First-principles data

| compound | space group | case | method | volume per atom [Å³/atom] | lab value |
|---|---|---|---|---|---|
| triclinic Hf<sub>7</sub>AsO<sub>16</sub> | #1 | - | r2SCAN | 11.2 | - |
| cubic Ba<sub>2</sub>TiPoO<sub>6</sub> | #225 | - | r2SCAN | 14.8 | - |
| triclinic La<sub>11</sub>AgNb<sub>4</sub>O<sub>28</sub> | #1 | - | HSE06 | 14.8 | - |
| Bi2Hf4N3 | R-3m | - | r2SCAN | 17.4 | - |
| MgHf | P-6m2 | - | r2SCAN+rVV10 | 22.3 | - |
| Li9Ti20N30 | C2 | - | r2SCAN | 9.5 | - |
| rhombohedral W<sub>4</sub>NiSi<sub>8</sub>P<sub>16</sub> | #160 | non-spin-polarized | r2SCAN+rVV10 | 17.9 | - |
| trigonal BiSe<sub>2</sub> (bismuth diselenide) | #164 | - | r2SCAN+rVV10 | 26.7 | - |
| orthorhombic CrTi<sub>2</sub>O<sub>6</sub> | #51 | - | r2SCAN | 10.1 | - |
| orthorhombic Tl<sub>2</sub>AgAuHfTe<sub>4</sub> | #49 | - | r2SCAN | 33.1 | - |
| orthorhombic Li<sub>2</sub>BeS<sub>2</sub> | #72 | - | r2SCAN | 14.8 | - |
| triclinic RuAlSi<sub>2</sub>P<sub>5</sub> | #1 | - | r2SCAN | 17.0 | - |
| orthorhombic Y<sub>3</sub>AsSe<sub>3</sub> | #71 | - | r2SCAN+rVV10 | 27.6 | - |
| CoRuSi2 | P21 | - | r2SCAN | 12.0 | - |
| monoclinic Mo<sub>5</sub>TcGe<sub>6</sub>Si<sub>6</sub> | #13 | - | r2SCAN | 14.9 | - |
| monoclinic LaBe<sub>12</sub>Si | #12 | - | r2SCAN | 10.3 | - |
| B3 beryllium selenide | - | - | HSE06+D3 | 16.4 | - |
| orthorhombic Sr<sub>2</sub>CaONF | #62 | - | HSE06 | 17.2 | - |
| BaLaY4O8 | Amm2 | - | r2SCAN | 15.2 | - |
| orthorhombic Ba<sub>4</sub>HO | #74 | - | r2SCAN | 36.3 | - |
| tetragonal Ca(O<sub>2</sub>)<sub>2</sub> (calcium superoxide) | #139 | - | r2SCAN | 12.9 | - |
| monoclinic ScWN<sub>3</sub> | #15 | - | r2SCAN | 14.0 | - |
| rhombohedral Fe<sub>2</sub>W<sub>3</sub>O<sub>12</sub> | #148 | - | r2SCAN+U | 17.4 | - |
| LiCaCu2Al2 | Cmmm | - | PBEsol | 17.1 | - |
| K3SbS3 | P213 | - | r2SCAN+rVV10 | 29.5 | - |
| V8Ru3Pd | P4/mmm | - | r2SCAN | 13.4 | - |
| Fe2MnAl | I4/mmm | - | r2SCAN | 12.7 | - |
| Rb2LiCeF6 | Fm-3m | - | r2SCAN+U | 16.6 | - |
| monoclinic PdPt<sub>2</sub>Au<sub>2</sub> | #12 | - | r2SCAN | 16.1 | - |
| monoclinic Be(HCO<sub>3</sub>)<sub>2</sub> (beryllium hydrogen carbonate) | #15 | - | r2SCAN | 10.1 | - |
| tetragonal Li<sub>31</sub>MnO<sub>8</sub>SCl<sub>15</sub> | #99 | - | PBE0 | 13.3 | - |
| farringtonite trimagnesium phosphate | - | - | r2SCAN | 12.2 | volume 10.99 Å³/atom (diffraction) |